First-principles data

α-aluminum oxide hydroxide by LAK => elastic tensor component C33 250 GPa, elastic tensor component C44 101 GPa, elastic tensor component C66 129 GPa
antifluorite diberyllium boride by r2SCAN0 => elastic tensor component C33 246 GPa, elastic tensor component C44 134 GPa, elastic tensor component C66 134 GPa
Al1 Be1 H1 O5 Si1 (space group P21/c, #14) by vdW-DF2 => elastic tensor component C33 292 GPa, elastic tensor component C44 101 GPa, elastic tensor component C66 72.8 GPa
Bi4Si3O12 (space group I-43d) by vdW-DF2 => elastic tensor component C33 129 GPa, elastic tensor component C44 45.5 GPa, elastic tensor component C66 45.5 GPa
smithsonite (zinc(II) carbonate) by r2SCAN+D3 => elastic tensor component C33 169 GPa, elastic tensor component C44 47.7 GPa, elastic tensor component C66 76.9 GPa
stibnite Sb2S3 (space group Pnma) by r2SCAN => elastic tensor component C33 32.3 GPa, elastic tensor component C44 26.4 GPa, elastic tensor component C66 6.3 GPa
lutetium(III) oxide (space group Ia-3, #206) by B3LYP => elastic tensor component C33 239 GPa, elastic tensor component C44 82.1 GPa, elastic tensor component C66 82.1 GPa
delafossite copper(I) chromite by BLYP => elastic tensor component C33 407 GPa, elastic tensor component C44 35.8 GPa, elastic tensor component C66 64.7 GPa [expt.: C33 470 GPa (experimental value quoted from Aktas et al.)]
chalcopyrite CuGaSe2 (space group I-42d) by OFR2 => elastic tensor component C33 97.3 GPa, elastic tensor component C44 42.6 GPa, elastic tensor component C66 43.1 GPa
scheelite zirconium orthogermanate by MS2 => elastic tensor component C33 317 GPa, elastic tensor component C44 74.4 GPa, elastic tensor component C66 96.8 GPa
yttrium hexaboride (space group Pm-3m, #221) by revTPSS => elastic tensor component C33 473 GPa, elastic tensor component C44 35.8 GPa, elastic tensor component C66 35.8 GPa
rock-salt SnTe (space group Fm-3m) by r2SCAN+rVV10 => elastic tensor component C33 137 GPa, elastic tensor component C44 18.1 GPa, elastic tensor component C66 18.1 GPa [expt.: C44 9.69 GPa (298 K)]
alpha-iron sesquioxide (space group R-3c, #167) by MS2 => elastic tensor component C33 396 GPa, elastic tensor component C44 163 GPa, elastic tensor component C66 117 GPa [expt.: C33 299.2 GPa (single crystal, 298 K, ultrasonic), C44 85.3 GPa (hematite, single crystal, natural crystal, slightly imperfect), C66 93.5 GPa (hematite, single crystal)]
cubic zinc telluride by optB88-vdW => elastic tensor component C33 63.5 GPa, elastic tensor component C44 29.2 GPa, elastic tensor component C66 29.2 GPa [expt.: C44 31.2 GPa (300 K)]
alunite (KAl3(SO4)2(OH)6) by MS2 => elastic tensor component C33 65.0 GPa, elastic tensor component C44 41.9 GPa, elastic tensor component C66 70.0 GPa
cubic strontium titanium oxide (space group Pm-3m, #221) by revTPSS => elastic tensor component C33 342 GPa, elastic tensor component C44 115 GPa, elastic tensor component C66 115 GPa [expt.: C44 122 GPa (cubic perovskite)]
chromium(III) oxide chloride (space group Pmmn, #59) by vdW-DF-cx => elastic tensor component C33 18.5 GPa, elastic tensor component C44 9.3 GPa, elastic tensor component C66 41.8 GPa
rocksalt silver monobromide by BEEF-vdW => elastic tensor component C33 47.0 GPa, elastic tensor component C44 7.3 GPa, elastic tensor component C66 7.3 GPa [expt.: C44 7.2 GPa (rock-salt, single crystal, 300 K)]
scandium orthoaluminate perovskite (space group Pnma, #62) by r2SCAN+D3 => elastic tensor component C33 419 GPa, elastic tensor component C44 131 GPa, elastic tensor component C66 172 GPa
rocksalt calcium monotelluride (space group Fm-3m, #225) by BLYP => elastic tensor component C33 70.7 GPa, elastic tensor component C44 19.5 GPa, elastic tensor component C66 19.5 GPa
rock-salt LiBr (space group Fm-3m) by SCAN => elastic tensor component C33 52.3 GPa, elastic tensor component C44 22.0 GPa, elastic tensor component C66 22.0 GPa [expt.: C44 19.1 GPa (single crystal, 298 K)]
α-arsenic(III) telluride by SCAN => elastic tensor component C33 36.8 GPa, elastic tensor component C44 31.3 GPa, elastic tensor component C66 7.7 GPa
caesium silver bismuth bromide (space group Fm-3m, #225) by BEEF-vdW => elastic tensor component C33 28.2 GPa, elastic tensor component C44 7.1 GPa, elastic tensor component C66 7.1 GPa [expt.: C44 8.56 GPa (single crystal, inelastic X-ray scattering)]
skutterudite cobalt triarsenide (space group Im-3, #204) by revTPSS => elastic tensor component C33 266 GPa, elastic tensor component C44 82.1 GPa, elastic tensor component C66 82.1 GPa